Relaxed structures from a DFT study of BP (F-43m) with Si on 3.12% of the B sites (1.3×10²¹ cm⁻³); periodic array of neutral dopants, at the undoped r2SCAN lattice

They can include metastable forms, forms that only their symmetry keeps from distorting, and reference structures, such as a clean host or a free molecule. Many lattices were held, and may come from another functional.

A doped cell (31 B, 32 P and 1 Si atoms), relaxed in r2SCAN on the undoped crystal's lattice:
64
Lattice="9.0723 0 0 0 9.0723 0 0 0 9.0723" pbc="T T T"
B 6.774 2.298 0.005
B 2.302 6.77 0.005
P 5.665 1.132 1.133
P 3.419 3.416 1.134
P 7.939 3.407 1.133
P 1.136 5.662 1.133
P 5.656 5.653 1.134
P 3.41 7.936 1.133
P 1.249 1.246 1.247
P 7.826 7.822 1.247
B 6.774 0.004 2.299
B 4.539 2.268 2.269
B 9.067 2.298 2.299
B 2.271 4.536 2.269
B 6.804 4.533 2.269
B 0.008 6.77 2.299
B 4.536 6.8 2.269
B 2.302 9.064 2.299
P 3.419 1.133 3.417
P 7.939 1.132 3.408
P 1.136 3.416 3.416
P 5.671 3.4 3.401
P 3.404 5.668 3.401
P 7.939 5.653 3.416
P 1.136 7.936 3.407
P 5.656 7.936 3.416
B 2.271 2.268 4.536
B 6.804 2.268 4.534
B 0.001 4.534 4.535
B 4.538 4.534 4.535
B 2.271 6.8 4.533
B 6.804 6.8 4.536
B 0.001 9.07 4.535
B 4.537 9.071 4.535
P 1.136 1.132 5.662
P 5.656 1.133 5.653
P 3.404 3.4 5.669
P 7.939 3.416 5.653
P 1.136 5.653 5.653
P 5.671 5.668 5.668
P 3.419 7.935 5.653
P 7.939 7.936 5.662
B 2.301 0.004 6.771
B 0.008 2.298 6.771
B 4.536 2.268 6.801
B 2.271 4.533 6.801
B 6.804 4.536 6.801
B 4.539 6.8 6.801
B 9.067 6.77 6.771
B 6.774 9.064 6.771
P 7.826 1.246 7.823
P 1.25 7.823 7.823
P 3.41 1.132 7.937
P 1.136 3.407 7.937
P 5.656 3.416 7.936
P 3.419 5.653 7.936
P 7.939 5.662 7.937
P 5.665 7.936 7.937
B 2.302 2.298 9.065
B 0.001 4.534 9.071
B 4.537 4.534 9.071
B 6.774 6.77 9.065
Si 0.002 9.07 9.071
B 4.538 9.07 9.071
